Simulation summary

Crystal	Space group	System	Method	Remark	Result	measured
Sc2In3BN6	Cm	-	PBE	-	electron effective mass 0.21 m₀	-
PtPdSi	F-43m, cubic	(001) biaxial strain, ε = -1.5%	PBE	-	near-Fermi-level density of states (DOS, window half-width ≈ 0.2 eV) 0.363 states/eV per atom; mean carrier speed at the Fermi energy 7.908 10⁵ m/s; mean in-plane normal stress in the tension-positive convention -0.233 GPa	-
MgIn2Se4 (magnesium indium selenide)	I-42d, tetragonal	-	PBE+D2	-	theoretical band gap 1.08 eV	-
argutite (germanium dioxide)	-	under 5 GPa	PET-OMat-S (machine-learned potential)	-	Voigt–Reuss–Hill shear modulus 121.4 GPa; E_Hill 310.0 GPa; stiffness matrix element C11 276.4 GPa; stiffness matrix element C12 194.0 GPa; stiffness matrix element C13 168.8 GPa; stiffness matrix element C33 524.0 GPa	GeO2 (P42/mnm) at ambient pressure: C11 = 337.2 GPa (single crystal, ultrasonics), C13 = 187.4 GPa (single crystal, ultrasonics), C33 = 599.4 GPa (single crystal, ultrasonics); GeO2 (rutile structure, P42/mnm) at ambient pressure: C12 = 188.2 GPa (298 K); GeO2 (tetragonal, P42/mnm) at ambient pressure: shear modulus = 150 GPa (isotropic average), Young's modulus = 378 GPa
TaNbP2	P3m1, trigonal	-	PET-MAD-S 1.6 (machine-learned potential)	without LO-TO splitting	highest phonon wavenumber at q = 0 (without LO–TO splitting) 445 1/cm	-
ScCr2	P6_3/mmc, hexagonal	-	PET-OMat-S (machine-learned potential)	-	volume per atom 14.9 Å³ per atom	-
CuTaS3	Pnma, orthorhombic	(001) biaxial strain, ε = -1.2%	PBEsol	doubtful: the gap is so narrow that the bands may be inverted	directionally averaged hole effective mass (harmonic mean) 1.190 m₀	-
InAlBi2	R-3m	+3% uniaxial strain along [0001]	PET-OMAD-S (machine-learned potential)	-	volume per atom 27.8 Å³ per atom	-
La2MoN2O2	P-6m2, hexagonal	under 10 GPa	MACE-MPA-0 (machine-learned potential)	-	volume per atom 15.2 Å³ per atom	-
HfMoCN	P-6, hexagonal	under 4 GPa	MACE-MPA-0 (machine-learned potential)	-	volume per atom 11.7 Å³ per atom	-
alpha-Ti	P63/mmc	-	LDA (VWN)	-	near-Fermi-level density of states (DOS, window half-width ≈ 0.2 eV) 1.101 states/eV per atom; mean carrier speed at the Fermi energy 2.677 10⁵ m/s; unscreened plasma energy averaged over polarisation directions 3.959 eV; basal-plane Drude plasma energy ħω_p 3.931 eV; c-axis unscreened plasma energy 4.016 eV; direction-averaged ρλ 11.25 10⁻¹⁶ Ω m²	plasma energy = 2.52 eV (Drude fit by eye to infrared optical constants)
AlB2-type CaSi2	P6/mmm	-	PBEsol	-	volume per atom 19.8 Å³ per atom	CaSi2 (P-3m1): volume = 22.25 Å³/atom (diffraction)
wurtzite CdSe	P63mc	+2.4% biaxial strain in the (0001) plane, other dimensions held	PBE	-	electron effective mass 0.05 m₀	unstrained CdSe (P63mc): electron mass = 0.13 m_e (at Γ)
ThB6 (thorium hexaboride)	Pm-3m, cubic	(001) biaxial strain, ε = +0.8%	PBEsol	-	theoretical band gap 0.00 eV	unstrained ThB6 (CaB6 type, Pm-3m): band gap = 0 eV (a metal, no gap)
Sr2SnRuO6	I4/m, tetragonal	-	vdW-DF	-	magnetic moment per atom 0.20 μ_B/atom	-
TiNbC2	P4/mmm, tetragonal	-	PET-OMAD-S (machine-learned potential)	-	volume per atom 10.5 Å³ per atom	-
Cs3Bi	Fm-3m	-	WC	-	theoretical band gap 0.39 eV	band gap = 0.55 eV (β)
HfZrTaSe6	-	two-dimensional structure	PBEsol	doubtful	near-Fermi-level density of states (DOS, window half-width ≈ 0.2 eV) 0.422 states/eV per atom	-
14H-silicon carbide	-	(0001) biaxial strain, ε = +2%	PBE	-	cell parameter a 3.162 Å; cell length c 35.35 Å; crystallographic density Dx 3.046 g cm⁻³; mean nearest-neighbor separation 1.906 Å; shortest C nearest-neighbour distance 1.904 Å; d_max from C to its first coordination shell 1.929 Å	unstrained SiC (4H, P63mc): density = 3.16 g/cm³; unstrained SiC (P3m1): a = 3.08, c = 35.277 Å (diffraction)
CsS2O6	R-3m	-	r2SCAN+D4	-	volume per atom 11.0 Å³ per atom	-
In8Te2Se3S3	P3m1, trigonal	-	r2SCAN+rVV10	doubtful: it includes the strain energy of another functional's geometry	formation enthalpy -0.60 eV atom⁻¹	-
LaZn2B	P6_222, hexagonal	-	SevenNet-l3i5 (machine-learned potential)	-	Voigt–Reuss–Hill shear modulus 7.23 GPa; E_Hill 20.93 GPa; stiffness matrix element C11 90.42 GPa; stiffness matrix element C12 87.16 GPa; stiffness matrix element C13 37.57 GPa; stiffness matrix element C33 103.4 GPa	-
Sc3GaN4	R-3m, rhombohedral	ε_[11-20] = +2.25%, uniaxial	PBEsol	-	volume per atom 10.9 Å³ per atom	-
NiFe	Pm-3m, cubic	-	optB88-vdW	doubtful: it includes the strain energy of another functional's geometry	formation enthalpy 0.10 eV atom⁻¹	-